Simulation summary

With r2SCAN, we obtain for Ag2Sc2Sr2TeSe5 (Cm) a theoretical band-gap energy of 1.3 eV.

With HISS, we obtain for a film, in (11-20) orientation, of Al2InNAs2 (about 8 Å thick (on the ordered crystal's own axes), with Sb for the outermost As) a theoretical band-gap energy of 2.0 eV.

Calculations on a film, in (010) orientation, of calcium zirconium nitride CaZr5N6 (about 15 Å thick ({110} on the underlying cubic axes)) with HSE06 yield a theoretical band-gap energy of 0.0 eV.

Calculations on the Pd-Pt-Cu-Al compound PdPt3Cu2Al2 (Fmm2) with HSE06 yield a theoretical band-gap energy of 0.0 eV.

Calculations on the (100) face of hafnium titanium phosphide HfTi3P2 (I4mm) (5.4 Å film) with r2SCAN yield a theoretical band-gap energy of 0.0 eV.

Calculations on the Ti-Fe-Cu-Al compound TiFeCuAl (F-43m) with HSE06 yield a theoretical band-gap energy of 0.0 eV.

Calculations on PbHfO3 (Ima2) with PBEsol yield a theoretical band-gap energy of 1.9 eV. When PbHfO3 (perovskite, Pbam) is measured, the band gap is 3.4 eV (optical measurement).

With GAM, we obtain for the Ta-V-Co compound Ta2VCo3 (P63/mmc) a theoretical band-gap energy of 0.0 eV.

With PBEsol, we obtain for the (010) face of Ti-W compound TiW3 (Immm) (4.4 Å film) a theoretical band-gap energy of 0.0 eV.

Calculations on the (100) face of Sc-Ni-In-Sn compound Sc2NiIn2Sn4 (Cmmm) (6.3 Å film) with HSE06 yield a theoretical band-gap energy of 0.0 eV.

With PBEsol, we obtain for the (110) face of magnesium nickel hydride MgNi2H3 (Cmce) (6.0 Å film) a theoretical band-gap energy of 0.0 eV.

With LDA, we obtain for AlB2N3 (P63/mcm) a theoretical band-gap energy of 2.9 eV.

With r2SCAN, we obtain for the (110) face of Rh-Co-Al compound RhCoAl2 (Fm-3m) (16.4 Å film) a theoretical band-gap energy of 0.0 eV.

With PBEsol, we obtain for the (11-20) surface of TaNbN2 (P-6m2) (8.8 Å film) a theoretical band-gap energy of 0.0 eV.

With PBEsol+D3(BJ), we obtain for a nanosheet of Sb2SSeI2 (Pm) (1 layer) a theoretical band-gap energy of 1.3 eV.

Calculations on SnGe5Se12 (C2) with r2SCAN yield a theoretical band-gap energy of 1.8 eV.